delafossite CuInO2, -1.6% isotropic strain within the (10-10) plane by PET-MAD-S 1.6 (machine-learned potential) → mean atomic volume 13.4 A^3/atom [observed: unstrained CuInO2 (R-3m): volume 13.60 Å³/atom (diffraction)]
NiAgCuIn (space group Pmmm), on the lattice of PtAgCuIn by DFT (PBEsol) → density of states within about 0.2 eV of the Fermi energy 0.520 states/eV per atom, average vF 5.707 10⁵ m/s, largest single-site spin moment (m_max) 0.000 μ_B
MoPAs (space group Cm) by r2SCAN meta-GGA → density of states within about 0.2 eV of the Fermi energy 0.265 states/eV per atom
alpha-Si3N4 by HSE06 hybrid DFT → calculated electronic band gap 6.11 eV [observed: optical gap 5.6 eV (powder, diffuse reflectance edge)]
In3GaN4 (space group Pm), sheared by +1.2% between the [010] and [100] axes by GFN1-xTB (tight binding) (remark: without LO-TO splitting) → maximum zone-center phonon frequency (no LO-TO splitting) 446 cm^-1
Al2NP (space group R3m) by DFT-LDA (remark: without LO-TO splitting) → maximum zone-center phonon frequency (no LO-TO splitting) 651 cm^-1
Hg2Mn2SeTe3 (space group P3m1) by DFT (PBE) → mean atomic volume 29.0 A^3/atom
Co6TiSiGe5 (space group P6mm), at a pressure of 10 GPa by PET-OMat-S (machine-learned potential) → mean atomic volume 12.1 A^3/atom
GaAlP2 (space group Cm), +1.6% biaxial strain in the (001) plane by DFT (PBEsol) → distance from gallium to the furthest atom in its first coordination sphere 2.383 Å, (001) out-of-plane strain -1.250 %
InGaAlP3 (space group P3m1), +1% isotropic strain within the (0001) plane by DFT (PBEsol) → (0001) out-of-plane strain -0.530 %
La3YN (space group Pm-3m) by r2SCAN meta-GGA → density of states within about 0.2 eV of the Fermi energy 0.909 states/eV per atom
ScHf2Nb (space group Pmm2) by r2SCAN meta-GGA → mean atomic volume 21.5 A^3/atom
SiC (space group Pmma) by DFT (PBEsol) → density of states within about 0.2 eV of the Fermi energy 0.188 states/eV per atom
insizwaite (PtBi2) by DFT-LDA → density of states within about 0.4 eV of the Fermi energy 0.338 states/eV per atom
BTaO4 (space group I41/amd) by SevenNet-0 (machine-learned potential) → mean atomic volume 9.1 A^3/atom [observed: volume 8.82 Å³/atom (diffraction)]
Sr2VNbO6 (space group P4/mmm) by PET-OMat-S (machine-learned potential) → mean atomic volume 13.1 A^3/atom
InGaP2 (space group P3m1), +1.6% isotropic strain within the (0001) plane by GW (G₀W₀@PBE) → calculated minimum vertical band gap 1.076 eV [observed: unstrained Ga0.5In0.5P (alloy, F-43m): band gap 1.9 eV (298 K, direct, disordered, lattice-matched to GaAs, spectroscopic ellipsometry)]
ZrWN2 (space group P-6) by r2SCAN meta-GGA → mean atomic volume 11.8 A^3/atom
RuNi (space group P4/mmm), with the lattice vectors of RuIr by SevenNet-l3i5 (machine-learned potential) → lowest Γ-point phonon frequency excluding acoustic modes (imaginary reported as negative) 56.06 cm^-1
Mo6CoAg (space group Pm-3), +1.6% isotropic strain within the (001) plane by r²SCAN+rVV10 → density of states within about 0.2 eV of the Fermi energy 0.814 states/eV per atom, spin polarisation of the electronic states near the Fermi level -14.30 %, largest single-site spin moment (m_max) 1.822 μ_B
Tl2NCl (space group Pmn21), with the lattice vectors of In2NCl by HSE06@PBE (remark: doubtful: the step to a band edge, which was taken from another method's bands, may not hold here) → calculated electronic band gap 0.99 eV
zinc blende CdSe (space group F-43m), +3% [001] uniaxial strain by revPBE+D3(BJ) → lowest Γ-point phonon frequency excluding acoustic modes (imaginary reported as negative) 167.3 cm^-1
orthorhombic SiSe2, -1.5% isotropic strain within the (100) plane by rev-vdW-DF2 → harmonic average of the effective mass of holes over crystal directions 1.202 m_e, energy relative to the unstrained structure 2.523 meV/atom, mean in-plane stress (negative in compression) -0.912 GPa
CoNi2Cu (space group C2/m), +1% isotropic strain within the (001) plane by DFT (PBE) → magnetic moment per atom 0.69 μB per atom